Cu₂La₂PbSn in P6̄m2 was studied in r2SCAN, where its mean density of states in a window of roughly ±0.2 eV centred on E_F equals 0.259 states/eV per atom. Ag₂BeGeS₄ in I4̄ was studied in PBEsol, where its theoretical minimum direct energy gap equals 1.371 eV. Ba4Sr3MgSi4 in Pm was studied in HSE06, where its ΔE_f equals -0.39 eV per atom. BiCu₆Sn in P6̄m2 was studied in SevenNet-l3i5 (machine-learned potential), where its average volume per atom equals 15.5 Å³/atom. Cr₄InNiSe₈ in F4̄3m (+0.75% uniaxial strain parallel to [001]) was studied in PBEsol (remark: doubtful), where its average volume per atom equals 20.2 Å³/atom. Within MACE-MPA-0 (machine-learned potential), InN₂Zn₇ in P4/mmm is found to have a ΔE_f of 0.25 eV per atom. Within mBJ, O₆Pb₃W in Fm3̄m is found to have a theoretical band gap E_g of 1.21 eV. Within PBEsol, Hf₆NO in R3̄ is found to have a ΔE_f of -1.22 eV per atom. Bi₂CaHg₂Na₂ in R3̄m (under biaxial strain of -1% in the (0001) plane) was studied in r2SCAN, where its strain perpendicular to the (0001) plane equals 0.913 %. Within HSE06, InGa2Al2P5 in C2221 is found to have a calculated density of 3.595 g cm⁻³, a mean nearest-neighbour (NN) spacing of 2.386 Å, a lattice parameter a of 5.551 Å, a cell length b of 27.77 Å and a unit-cell edge length c of 5.550 Å. Pb₂SeSn₂Te₃ in Cmmm (P = 2 GPa) was studied in TM, where its average volume per atom equals 30.1 Å³/atom. AlW₈ in I4/mmm was studied in EAM (force field), where its average volume per atom equals 16.1 Å³/atom. Within SOGGA11, HfNb2WC3 in R3m is found to have an average volume per atom of 12.6 Å³/atom. Within r2SCAN, half-Heusler NiSbSc is found to have a Hill-averaged shear modulus G_H of 73.37 GPa, a Young's modulus (Voigt–Reuss–Hill average) of 180.7 GPa, an elastic stiffness coefficient c11 of 216.1 GPa, an elastic stiffness coefficient c12 of 60.42 GPa and an elastic stiffness coefficient c44 of 70.54 GPa. O₁₀Sn₃Sr₄ in I4/mmm was studied in WC (remark: doubtful: it includes the strain energy of another functional's geometry), where its ΔE_f equals -2.36 eV per atom. Within AM05, Ca₂Ni₂O₅ in P4/mmm (under biaxial strain of +1.2% in the (110) plane) is found to have a mean density of states in a window of roughly ±0.2 eV centred on E_F of 0.707 states/eV per atom. Within DD-RSH-CAM, F₂H₂Sn in C2/c (P = 1 GPa) is found to have a theoretical minimum direct energy gap of 8.475 eV. Within HSE06, Al₉N₂Y₃ in P3̄m1 (with the lattice vectors of Al₉In₃N₂) is found to have a theoretical band gap E_g of 0.00 eV. AsIn₂P in Pm (under biaxial strain of +1.5% in the (100) plane) was studied in GFN1-xTB (tight binding), where its average volume per atom equals 27.7 Å³/atom. BaO₃Sr₃ in Imm2 (under biaxial strain of +0.5% in the (001) plane) was studied in HSE06, where its theoretical band gap E_g equals 0.63 eV. Within HSE06, aluminium tetraoxycarbide in Cmc2₁ (-0.5% uniaxial strain parallel to [100]) is found to have a lowest photon energy hν with α ≥ 10 μm⁻¹ of 6.361 eV, a power reflection coefficient at 589 nm of 7.204 %, a n(589 nm) of 1.734, a 589 nm extinction coefficient of 0.000, a n(193 nm) of 2.096 and a 193 nm extinction coefficient of 0.157. When unstrained Al4CO4 (orthorhombic) is measured, the refractive index is 2.01 (at 589 nm, greatest principal value). Within PBEsol, GdRbSSe in P2/m is found to have a mean bond length between the Rb site and its 6 nearest neighbours of 3.355 Å. AgAu in Pm3̄m was studied in SCAN, where its mean density of states in a window of roughly ±0.2 eV centred on E_F equals 0.276 states/eV per atom and its energy relative to the I41/amd phase equals 53.59 meV/atom. Within PBEsol, Cu2Sb-type manganese aluminum germanide (under biaxial strain of -2.25% in the (001) plane) is found to have a mean density of states in a window of roughly ±0.2 eV centred on E_F of 0.506 states/eV per atom, a spin polarization P close to the Fermi level of -28.13 %, a largest on-site spin moment of 1.906 μ_B, a strain energy E_s of 12.67 meV/atom and an average in-plane stress (tensile positive) of -6.506 GPa. Experimentally, unstrained MnAlGe (P4/nmm) has an ordered moment of 1.4 μB (powder, for Mn, neutron diffraction). Within r2SCAN, MgTiCl6 in R-3 is found to have a median optical transition energy of 5.367 eV. Within PBEsol, Cu₃S₃TaTe in R3m is found to have a Hill-averaged shear modulus G_H of 28.14 GPa, a Young's modulus (Voigt–Reuss–Hill average) of 69.79 GPa, an elastic stiffness coefficient c11 of 77.24 GPa, an elastic stiffness coefficient c12 of 22.34 GPa and an elastic stiffness coefficient c13 of 32.00 GPa. Within optPBE-vdW, Co4Pt3Mn2 in C2/m is found to have a magnetic moment of 1.46 μ_B/atom. Within PBEsol, AlCoGa in P4₂/mmc (+3% uniaxial strain parallel to [001]) is found to have an average volume per atom of 14.7 Å³/atom. C₄H₄O₂ in P1̄ was studied in GLLB-SC (remark: doubtful), where its m_e* equals 4.88 m_0. Within PET-OMat-S (machine-learned potential), Au₂In₃Ni₂Sn in Pmm2 is found to have an average volume per atom of 19.2 Å³/atom. FeIn₅Y₃ in P6̄2m was studied in PBEsol (remark: not the ground state), where its mean density of states in a window of roughly ±0.2 eV centred on E_F equals 0.838 states/eV per atom, its spin polarization P close to the Fermi level equals -59.82 %, its largest on-site spin moment equals 1.766 μ_B and its magnetocrystalline anisotropy energy per unit volume (positive values favor an easy axis) equals 0.763 MJ/m³. BrCN in Pmmn was studied in r²SCAN+D3(BJ), where its theoretical band gap E_g equals 5.40 eV.